Calculated properties

Within AMSET without the carriers' screening of phonons (r2SCAN's bands fitted to HSE06's, with spin-orbit coupling), Sc2GeTe4 (space group C2/m) (temperature: 600, bands: hse06, carriers: holes, doping: 19) is found to have a Seebeck coefficient calculated with AMSET at 600 K and a hole concentration of 10¹⁹ cm⁻³ of 365 μV/K, a p-type PF_max (AMSET, 600 K) of 13.2 μW/(cm K²), a maximum p-type power factor along the best axis at 600 K from AMSET of 23.4 μW/(cm K²), a ratio of the maximum p-type power factor along the best axis to the worst-axis power factor at the same carrier concentration (AMSET, 600 K) of 5.9 and a dimensionless figure of merit at 600 K, optimized over hole concentration, for an assumed phonon thermal conductivity of 0.43. Ni3Hg2S2 (space group R-3m) was studied in r2SCAN meta-GGA, where its E_form equals -0.29 eV/atom. Within r2SCAN+rVV10, disilicon dinitride oxide (Si2ON2) (space group Cmc2_1) is found to have an E_form of -1.87 eV/atom. In experiments on it, the formation enthalpy is -888 kJ/mol (powder, 298.15 K, Knudsen-cell mass spectrometry). niobium oxyphosphate (NbO(PO4)) (space group P4/n) was studied in r2SCAN meta-GGA (remark: without LO-TO splitting), where its ω_max(Γ) equals 1171 cm⁻¹. Mg5Ca3Si8O24 (space group P1) was studied in HSE06 hybrid DFT, where its calculated bandgap equals 6.74 eV. Ti2ZrCaO7 (space group P-1) was studied in HSE06 hybrid DFT, where its calculated direct band gap equals 4.77 eV, its calculated electronic band gap E_g with SOC included equals 4.71 eV, its mass per unit volume equals 4.47 g/cm^3 and its E_hull (compound itself excluded from the hull) equals -4 meV per atom. Within r2SCAN+rVV10, YSbSe3 (space group P2_1/m) is found to have a phonon mean free path at which the normalized cumulative κ_L reaches 0.5 (BTE with r2SCAN, T = 300 K) of 42.0 nm and a four-phonon (4ph) share of scattering among the phonons responsible for heat transport at 300 K from the Peierls–Boltzmann equation in r2SCAN of 4.8 %. The (111) surface of spinel V2ZnO4 was studied in r2SCAN meta-GGA, where its surface formation energy equals 1.55 J/m2.